Calculated properties

Hg2SSe (space group P3m1, No. 156); PET-OMAD-S (machine-learned potential) (remark: without LO-TO splitting); highest zone-center phonon frequency 242 cm-1
RbSn2P3O12 (space group R-3); GGA-PBEsol; computed band gap 3.64 eV
TiNb2Mo3N6 (space group P3m1, No. 156); r²SCAN; density 8.195 g/cm³; mean distance to the nearest neighbour 2.174 Å; lattice constant a 2.884 Å; lattice constant c 17.04 Å; mean distance from the Ti site to its 6 nearest neighbours 2.129 Å
InGaSSe (space group P-6m2), -3% uniaxial strain along [0001]; r²SCAN+D3(BJ); computed smallest direct gap 0.815 eV
MnRhAuSn (space group F-43m), at 15 GPa; GGA-PBEsol; net magnetic moment 0.97 μB/atom
SnSi4C5 (space group P3m1, No. 156), (0001) in-plane biaxial strain of -1.2%; GFN1-xTB (tight binding); lowest optical phonon at the zone centre (negative if imaginary) 88.54 cm⁻¹
FeAgSnSb (space group Pmn2_1, No. 31); LDA; computed band gap 0.00 eV
Sr2TiVO6 (space group P4/mmm, No. 123); GGA-PBEsol; formation energy -3.07 eV/atom
WSnHfSe6 (space group P3m1, No. 156); LAK; computed band gap 0.00 eV
Cu2InGaO4 (space group P-3m1); GGA-PBE; mean electron effective mass 0.45 m_e
PdNi3Ge2Si2 (space group Pm, No. 6), at a pressure of 2.5 GPa; GGA-PBEsol; longest distance from Pd to its first shell of neighbours 2.889 Å; change in volume -1.397 %
Ru2IrNi2Al5 (space group P4mm, No. 99); MACE-MPA-0 (machine-learned potential); volume 13.0 Å³/atom
TaHfN (space group P4/nmm, No. 129); MACE-MPA-0 (machine-learned potential); volume 14.5 Å³/atom
Na3WN3 (space group Cc, No. 9), (010) in-plane biaxial strain of +1%; GGA-PBE; computed smallest direct gap 1.762 eV
TiSe2 (space group P-3m1, No. 164), constrained to the SnSe2 lattice; PBE+D3(BJ); mean Fermi velocity 1.998 10⁵ m/s; shear modulus (Hill average) 13.56 GPa; Young's modulus (Hill average) 26.74 GPa; elastic constant C11 57.00 GPa; elastic constant C12 0.16 GPa; elastic constant C13 -2.89 GPa; vs observed: unstrained TiSe2 (trigonal, P-3m1): C11 120 GPa (single crystal, inelastic neutron scattering), C12 42 GPa (single crystal, inelastic neutron scattering)
cubic perovskite BaZrO3, (110) in-plane biaxial strain of +2.4%; PET-MAD-S 1.6+D3(BJ) (machine-learned potential); volume 15.2 Å³/atom; vs observed: unstrained BaZrO3 (Pm-3m): volume 14.73 Å³/atom (diffraction)
Ga2Se2Te, freestanding sheet, constrained to the Sb2Se2Te lattice; r²SCAN; mean distance to the nearest neighbour 2.721 Å; height between the outermost atoms 5.880 Å; mean distance from the Ga site to its 6 nearest neighbours 2.808 Å
VSnSe2S2 (space group P3m1, No. 156), -3% [1-100] uniaxial strain; PBE+D3(BJ); volume 20.8 Å³/atom
NbWMoSi6 (space group Fmm2, No. 42), (001) in-plane biaxial strain of +2.4%, no out-of-plane cell relaxation; PET-MAD-S 1.6 (machine-learned potential); energy relative to the unstrained cell 23.08 meV/atom; mean in-plane stress, positive in tension 10.64 GPa
KLaSiS4 (space group P2_1/m, No. 11), -0.5% [100] uniaxial strain; GGA-PBEsol; energy relative to the unstrained cell 0.089 meV/atom; uniaxial stress, positive in tension -0.181 GPa
Zr2Pt2Te3Se5, freestanding sheet; HSE (remark: doubtful: the step to a band edge, which was taken from another method's bands, may not hold here); electron affinity 4.57 eV
PtMg2 (space group Fm-3m, No. 225); GGA-PBE (remark: doubtful); mean Fermi velocity 9.732 10⁵ m/s
HfZrS4 (space group C2/m), +0.5% biaxial strain in the (100) plane; PBE+D3(BJ); longest distance from Hf to its first shell of neighbours 2.542 Å; strain normal to the (100) plane -0.198 %
Cd5S4Te (space group I4/m, No. 87); GGA-PBEsol; volume 21.1 Å³/atom